Computed values

GGA-PBEsol predicts that an intermetallic Zr₂Au(101) slab (I4/mmm, no. 139) (9.4 Å thick film) has a density of states within about 0.2 eV of the Fermi level of 0.855 states/eV per atom.
HSE06 hybrid DFT predicts that Sn₂SSe₃ (Pm, no. 6) has a theoretical band gap of 1.21 eV.
DFT-LDA predicts that a sheet of WO₂F₂ has a theoretical widest gap near the Fermi level of 2.610 eV and a theoretical gap between filled and empty levels of 2.610 eV.
GGA-PBEsol predicts that In₂Ga₃AlN₆ (indium gallium aluminum nitride) (Cm, no. 8) has a theoretical widest gap near the Fermi level of 1.091 eV and a theoretical gap between filled and empty levels of 1.091 eV.
MACE-MPA-0 (machine-learned potential) gives a tetragonal BaO₂(001) slab (6.9 Å thick film) a surface energy of 0.37 J/m2.
LAK predicts that Ti₂NbVO₈ (titanium niobium vanadium oxide) (Immm, no. 71) has a net moment of 0.17 μB/atom.
DFT-LDA predicts that the point defect Br(Se) (next to 3 Ge) in GeSb₂Se₄ (R3m, no. 160) (1/16 substitution) has a substitution energy of -0.42 eV.
Experimentally, Mn3Sn (P63/mmc) has an ordered moment of 3 μB (hexagonal, AB-stacked breathing kagome, for Mn, neutron diffraction). DFT-LDA gives intermetallic Mn₃Sn (P6₃/mmc, no. 194) a density of states within about 0.2 eV of the Fermi level of 1.281 states/eV per atom, a spin polarisation near the Fermi level of 41.47 % and a largest spin moment on one atom of 1.516 μB.
PET-OMAD-S (machine-learned potential) gives a SnSi₅C₂(010) slab (Cm, no. 8) (3.6 Å thick film) a surface energy of 1.02 J/m2.
r2SCAN+rVV10 predicts that Ti3AlC2 (P63/mmc) has a density of states within about 0.4 eV of the Fermi level of 0.295 states/eV per atom.
GGA-PBEsol predicts that intermetallic PtAu (P4/mmm, no. 123) has a volume of 16.0 Å³/atom.
rev-vdW-DF2 predicts that a sheet of MoSeTe (P6₃mc, no. 186) (2 ML) (remark: doubtful) has an ionization energy of 4.40 eV.